Simulation summary

With PET-OMat-S (machine-learned potential), we obtain for monoclinic PtPdTe2S2 in P2/m, #10 a volume of 22.9 Å^3/atom.

With r²SCAN, we obtain for orthorhombic W2MoO9 in Cmmm, #65 (-1.5% biaxial strain in the (001) plane) a largest O–ligand distance in the first coordination shell of 1.905 Å and an ε⊥ (normal to the (001) plane) of 0.188 %.

Calculations on tetragonal IrPtCoAl3 in P4mm, #99 with MACE-MPA-0 (machine-learned potential) (remark: doubtful: it relaxed to a cell whose proportions differ from the given one's by over 8%) yield a volume of 13.3 Å^3/atom.

Calculations on orthorhombic SrBiO2I in Cmcm, #63 with PBEsol+D3 yield a calculated smallest direct gap of 3.164 eV.

Calculations on orthorhombic Ge3TiO8 in Immm, #71 (on the lattice of Ge3SiO8) with PBE (remark: doubtful) yield an average electron effective mass of 1.33 m0.

With rev-vdW-DF2, we obtain for TiSi2C2Sn in P3m1 a calculated density of 4.758 g cm⁻³, an average distance from each atom to its closest neighbor of 2.076 Å, a lattice parameter a of 3.102 Å, a cell parameter along the c axis of 20.67 Å and a d_avg (Ti site to first-shell neighbours) of 2.673 Å.

With PBE, we obtain for a sheet of MoReS2Se2 an average DOS within approximately ±0.2 eV of the Fermi level of 0.517 states/eV per atom.

Calculations on hexagonal Mg2Ni with r²SCAN+rVV10 (remark: doubtful: it includes the strain energy of another functional's geometry) yield a heat of formation of -0.12 eV per atom. In the lab, it shows a formation enthalpy of -39.7 kJ/mol (by calorimetry).

With PBE, we obtain for PdIn in Pm-3m an average DOS within approximately ±0.2 eV of the Fermi level of 0.389 states/eV per atom and a mean magnitude of the group velocity on the Fermi surface of 9.165 10⁵ m/s.

With LDA, we obtain for tetragonal zirconium orthogermanate (ZrGeO4) in I-4m2, #119 (+1.5% biaxial strain in the (110) plane) a static dielectric constant κ of 12.2.

Calculations on tetragonal TaVSe5 in I4mm, #107 (at 1.5 GPa) with PBEsol yield a lattice parameter a of 6.571 Å, a cell parameter along the c axis of 11.37 Å, a calculated density of 4.241 g cm⁻³, an average distance from each atom to its closest neighbor of 2.312 Å, a d_min(Se–first shell) of 2.253 Å and a largest Se–ligand distance in the first coordination shell of 2.439 Å.

Calculations on tetragonal Co2Cu2Al in I4/mmm, #139 with PBEsol yield an average DOS within approximately ±0.2 eV of the Fermi level of 1.082 states/eV per atom, a spin polarization P close to the Fermi level of -66.88 % and a maximum atom-resolved spin moment of 0.755 Bohr magnetons.

With r²SCAN, we obtain for an atomically thin sheet of CoBrCl a maximum atom-resolved spin moment of 2.619 Bohr magnetons.

With SevenNet-l3i5 (machine-learned potential), we obtain for orthorhombic Co3Cu3Sn2 in Amm2, #38 (-4.5% biaxial strain in the (001) plane) an E_strained − E_unstrained of 28.70 meV/atom and an average of the two in-plane principal stresses (tension taken as positive) of -7.079 GPa.

With PBE, we obtain for CsYCdSe3 in Cmcm (-1% biaxial strain in the (010) plane) a largest Cd–ligand distance in the first coordination shell of 2.697 Å and an ε⊥ (normal to the (010) plane) of 0.609 %.

Calculations on tetragonal PbCdSSe in P4/mmm, #123 with PET-OMat-S (machine-learned potential) yield a G_VRH of 27.30 GPa, an E_Hill of 70.07 GPa, a second-order elastic constant C11 of 94.16 GPa, a second-order elastic constant C12 of 52.32 GPa, a second-order elastic constant C13 of 21.65 GPa and a second-order elastic constant C33 of 107.0 GPa.